Simulation summary

Q: What does DFT (LDA) give for molybdenum tin sulfide (MoSnS$_{4}$) (P$\bar{6}$m2, No. 187) (remark: doubtful: the gap is so narrow that the bands may be crossed or inverted)?
A: The computed band gap is 0.05 eV.

Task: estimate the SevenNet-l3i5+D3(BJ) (machine-learned potential) result for ordered In$_{0.5}$Ga$_{0.5}$Se (P$\bar{6}$m2, No. 187).
Answer: shear modulus (Hill average) 12.06 GPa, Young's modulus (Hill average) 32.06 GPa, elastic constant C11 64.99 GPa, elastic constant C12 32.00 GPa, elastic constant C13 13.91 GPa and elastic constant C33 43.58 GPa

Task: estimate the DFT-PBEsol result for tungsten phosphide (WP) (P6$_{3}$/mmc, No. 194).
Answer: density of states within about 0.2 eV of the Fermi level 0.372 states/eV per atom, mean Fermi velocity 6.886 10⁵ m/s and energy relative to the WC type structure 67.89 meV/atom

Task: estimate the DFT (LDA) result for NbMo (I41/amd).
Answer: volume 16.0 Å³ per atom

Q: What does DFT (r2SCAN) give for HfO2 (Pca21)?
A: The shear modulus (Hill average) is 118.9 GPa, the Young's modulus (Hill average) is 302.8 GPa, the Poisson's ratio (Hill average) is 0.274, the longitudinal speed of sound in a polycrystal is 6.037 km/s and the transverse speed of sound in a polycrystal is 3.369 km/s.
In the lab, HfO2 (P21/c) shows a shear modulus of 109.2 GPa (powder, sonic resonance at room temperature). In the lab, HfO2 (monoclinic, P21/c) shows a Young's modulus of 240 GPa (298 K). In the lab, HfO2 (phase not stated) shows a Poisson's ratio of 0.25 (bulk value).

Task: estimate the PBE+D3 result for As1 Te1 (Fm$\bar{3}$m, No. 225) (under uniaxial strain of +1.6% in the [111] direction) (remark: without LO-TO splitting).
Answer: highest zone-center phonon frequency 141 cm⁻¹

Q: What does DFT-PBEsol give for tantalum niobium vanadium nitride (TaNbVN$_{3}$) (P3m1, No. 156)?
A: The volume is 9.8 Å³ per atom.

Q: What does PBE+D3(BJ) give for platinum sulfide (PtS$_{2}$) (P$\bar{3}$m1, No. 164) (under uniaxial strain of -1% in the [11$\bar{2}$0] direction)?
A: The volume is 17.3 Å³ per atom.
When unstrained PtS2 (P-3m1) is measured, the volume is 18.26 Å³/atom (diffraction).

Task: estimate the PET-OMat-S (machine-learned potential) result for chromium palladium nitride (Cr$_{3}$PdN) (Pm$\bar{3}$m, No. 221).
Answer: longitudinal speed of sound in a polycrystal 5.984 km/s, transverse speed of sound in a polycrystal 3.543 km/s and elastic Debye temperature 516.2 K

Task: estimate the DFT-PBEsol result for gallium aluminum nitride (GaAl$_{2}$N$_{3}$) (Cm, No. 8) (ordered, space group Cm, 50% unlike pairs).
Answer: density 4.261 g/cm³, mean distance to the nearest neighbour 1.899 Å, lattice constant a 11.48 Å, lattice constant b 3.136 Å, lattice constant c 7.419 Å and β of the conventional cell 104.8 °

Task: estimate the HSE06@PBE result for ordered Si$_{0.5}$Ge$_{2.5}$N$_{4}$ (Pm, No. 6) (under uniaxial strain of +1.5% in the [001] direction).
Answer: computed band gap 3.94 eV

Task: estimate the B3PW91 result for lead titanium oxide (PbTiO$_{3}$) (Pm$\bar{3}$m, No. 221) (in the PbZrO$_{3}$ lattice).
Answer: computed band gap 3.07 eV

Task: estimate the DFT-PBEsol result for a 2D sheet of ordered WS$_{0.5}$Se$_{1.5}$ (+0.5% in-plane biaxial strain) (remark: doubtful).
Answer: work function 5.11 eV

Q: What does MACE-MPA-0 (machine-learned potential) give for Hg2MgTe3 (P3m1)?
A: The bulk modulus is 35 GPa.

Task: estimate the DFT-PBEsol result for Al3 As2 Sb1 (P3m1, No. 156) (+0.5% isotropic strain within the (0001) plane) (remark: without LO-TO splitting).
Answer: highest zone-center phonon frequency 370 cm⁻¹

Q: What does PBE+D3(BJ) give for tin platinum sulfide (SnPtS$_{4}$) (P3m1, No. 156) (under uniaxial strain of -0.8% in the [11$\bar{2}$0] direction)?
A: The mean transverse strain is 0.258 %.

Task: estimate the DFT-PBEsol result for Hf5CN4 (R-3m) (-3.6% biaxial strain in the (0001) plane, other dimensions held).
Answer: mean distance to the nearest neighbour 2.199 Å, shortest distance from C to its first shell of neighbours 2.204 Å and longest distance from C to its first shell of neighbours 2.204 Å

Task: estimate the DFT-PBE result for ZnSnO3 (P2/c) (-1% biaxial strain in the (001) plane).
Answer: longest distance from Zn to its first shell of neighbours 2.437 Å and strain normal to the (001) plane 0.815 %

Task: estimate the PBE+SOC result for Cs-I (+3% isotropic strain within the (111) plane).
Answer: density of states within about 0.2 eV of the Fermi level 0.897 states/eV per atom, mean Fermi velocity 7.053 10⁵ m/s and mean in-plane stress, positive in tension 0.374 GPa

Task: estimate the SevenNet-l3i5 (machine-learned potential) result for lead tin titanium oxide (Pb$_{3}$SnTi$_{2}$O$_{9}$) (P4/mmm, No. 123).
Answer: formation energy -1.97 eV per atom

Q: What does PBE+D3(BJ) give for AlVO2Se2 (P-6m2) (at 6 GPa)?
A: The change in volume is -7.628 %.

Task: estimate the SevenNet-l3i5 (machine-learned potential) result for S2 Se5 Zn7 (R3m, No. 160) (uniaxial ε_[0001] = +2.25%, ε$_{⊥}$ = 0).
Answer: energy relative to the unstrained cell 3.781 meV/atom and uniaxial stress, positive in tension 2.356 GPa

Task: estimate the DFT-PBE result for magnesium cadmium zinc oxide (Mg$_{3}$CdZn$_{2}$O$_{6}$) (P3m1, No. 156).
Answer: lowest optical phonon at the zone centre (negative if imaginary) 43.79 cm⁻¹

Task: estimate the rSCAN result for strontium zirconium tin oxide (Sr$_{2}$ZrSnO$_{6}$) (I4/m, No. 87) (+1.5% isotropic strain within the (001) plane).
Answer: mean electron effective mass 0.52 electron masses

Q: What does RPBE give for ReRu intermetallic (P3m1, No. 156) (remark: doubtful: it includes the strain energy of another functional's geometry)?
A: The formation energy is -0.04 eV per atom.

Q: What does PET-OMAD-S (machine-learned potential) give for Sn4SSe2Te (C2/m)?
A: The formation energy is -0.40 eV per atom.

Task: estimate the DFT-PBEsol result for NbMoO5 (Amm2) (-2.25% biaxial strain in the (001) plane).
Answer: density of states within about 0.2 eV of the Fermi level 0.294 states/eV per atom, spin polarisation near the Fermi level -5.60 %, energy relative to the unstrained cell 18.17 meV/atom and mean in-plane stress, positive in tension -10.19 GPa

Task: estimate the DFT-PBE result for ordered Ag$_{3}$Sn$_{0.5}$Ge$_{0.5}$ (Pmm2, No. 25).
Answer: density of states within about 0.2 eV of the Fermi level 0.277 states/eV per atom

Q: What does PET-OMat-S (machine-learned potential) give for wurtzite ZnSe?
A: The elastic constant C44 is 22.94 GPa.

Task: estimate the HSE03 result for α-BeCl$_{2}$ (Ibam, No. 72) (+1.2% isotropic strain within the (001) plane).
Answer: computed smallest direct gap 7.947 eV

Task: estimate the rev-vdW-DF2 result for Mn2CoNiGe2 (P-6m2).
Answer: density of states within about 0.2 eV of the Fermi level 0.779 states/eV per atom, spin polarisation near the Fermi level -18.04 % and largest spin moment on one atom 2.608 μB

Q: What does DFT (LDA) give for ordered GeS$_{0.125}$Se$_{0.375}$Te$_{0.5}$ (Pm, No. 6) (under uniaxial strain of +0.8% in the [010] direction)?
A: The hole mass (harmonic mean over directions) is 0.281 m_e.